DFT results

1. strontium nickel tungstate in I4/m, +2% uniaxial strain along [001]: r2SCAN largest local spin magnetic moment μ_spin 1.688 μB; vs experiment: Sr2NiWO6 (I4/m): ordered moment 1.9 μB (for Ni, give or take 0.2, at 1.5 K, by neutron diffraction, on a powder)
2. C4H12Br4CuN2 in C2/c, at 6 GPa: rVV10 largest local spin magnetic moment μ_spin 0.418 μB